DFT results

crystal, space group, system, method, remark, result, observed
Na2PbGeTe3Se, No. 8, -, r²SCAN, doubtful, ε(0) 24, -
NaYSe2, No. 166, fixed NaInSe2 cell, HSE06@PBE, -, calculated band gap 2.5 eV, -
Bi2STeF2, No. 156, -, optPBE-vdW, -, bulk modulus B 37 GPa, -
Sc3CPb, No. 221, -, PET-OMAD-S (machine-learned potential), -, bulk modulus B 97 GPa, -
V2Pt, Fmmm, -, HSE, -, calculated band gap 0.0 eV, -
LiCuGa2Se4, No. 121, -, HSE, -, min. optical phonon freq. at Γ (imag. as negative) 71.79 cm-1, -
TaRu3, No. 194, -, r2SCAN+rVV10, -, E_f -0.2 eV/atom, -
Li2TiF6, No. 225, -, LDA, -, E_f -3.2 eV/atom, -
BaSrBiBr, R-3m, -, GGA-PBEsol, -, ΘD (elastic) 137.7 K, -
TiW2Co, Imm2, -, HSEsol, -, volume 14 Å^3/atom, -
Nb4GaSi, I422, -, MACE-MPA-0 (machine-learned potential), -, c44 115.7 GPa; ν_VRH 0.313; vL (polycrystal) 6.713 km/s; transverse sound velocity vt of the polycrystalline aggregate 3.501 km/s; ΘD (elastic) 455.4 K, -
Ti2NiAl9, No. 2, -, BEEF-vdW, -, volume 16 Å^3/atom, -
PoGa2Se4, No. 87, -, r2SCAN+D3(BJ), -, me* 0.26 m₀, -
rock-salt ScN, Fm-3m, -, LDA, -, density of states within about 0.2 eV of the Fermi energy 0.035 states/eV per atom; modulus of rigidity (Hill average) 176.5 GPa; isotropic Young's modulus in the Voigt–Reuss–Hill (VRH) scheme 421.3 GPa; c11 466.9 GPa; c12 110.2 GPa; c44 175.3 GPa, -
Ba2SrMn2O8, R-3m, +1.5% biaxial strain in the (0001) plane, MACE-MPA-0 (machine-learned potential), -, strain energy per atom 2.402 meV atom⁻¹; mean in-plane stress σ∥ (positive = tensile) 1.635 GPa, -
RhTaO4, I41md, -, DD-RSH-CAM+SOC, -, calculated direct band gap 3.645 eV, -
ordered InSe0.75S0.25, No. 160, "under uniaxial strain of +1% in the [11-20] direction, other dimensions fixed", HSE06+D3(BJ), without LO-TO splitting, ω_max(Γ) 274 cm-1, -
Ag2O3, Fdd2, -, HSE, -, volume 13 Å^3/atom, volume 12.36 Å³/atom (diffraction)
CoNi5Mg2C2, I4/mmm, -, SevenNet-0 (machine-learned potential), -, transverse sound velocity vt of the polycrystalline aggregate 1.973 km/s; ΘD (elastic) 299.2 K, -
TiZrGe2As2, P4mm, -, HSE, -, volume 17 Å^3/atom, -
Mg2LiAg, Fm-3m, -, GGA-PBEsol, -, electron-phonon resistivity at 300 K 5 μΩ-cm, -
BaMg2As2O8, No. 148, -, optB86b-vdW, doubtful: it includes the strain energy of another functional's geometry, E_f -2.3 eV/atom, -
ordered Cs0.8Li0.2I, No. 166, -, r²SCAN, -, volumetric mass density 3.764 g/cc; avg. NN distance rNN 3.692 Å; length of lattice vector a 5.169 Å; c lattice constant 67.10 Å; mean distance d_avg of the 6 nearest atoms from the Cs site 3.840 Å, -
YScAg4, No. 12, +1.5% (010) biaxial strain, HSE, -, calculated band gap 0.0 eV, -
Pb2TeI2, No. 166, -, DD-RSH-CAM, -, calculated direct band gap 2.195 eV, -
CsRbSr2P2, P4mm, -, PET-MAD-S 1.6 (machine-learned potential), -, volume 38 Å^3/atom, -
Li5InO4, No. 12, -, v2-sregTM, -, hole effective mass mh* harmonically averaged over directions 1.059 m₀, -
Ba4Sn2SeS7, P1, -, r²SCAN, -, volume 31 Å^3/atom, -
NaSrSb, No. 216, -, PBEsol+D3, doubtful, hole effective mass mh* harmonically averaged over directions 3.461 m₀, -
ZrNbAlC, No. 186, -, SevenNet-0 (machine-learned potential), -, c44 51.11 GPa; ν_VRH 0.341; vL (polycrystal) 5.788 km/s; transverse sound velocity vt of the polycrystalline aggregate 2.841 km/s; ΘD (elastic) 376.0 K, -
NbWCr2, No. 225, fixed VWCr2 cell, r²SCAN, -, density of states within about 0.2 eV of the Fermi energy 0.591 states/eV per atom; Fermi velocity averaged over the Fermi surface 5.546 10⁵ m/s; maximum site-projected spin moment 0.038 μ_B, -
A15 Cr3Si, -, -2.4% (110) biaxial strain, GGA-PBEsol, -, calculated band gap 0.0 eV, "unstrained Cr3Si (A15, Pm-3n): band gap 0 eV (metallic, no gap)"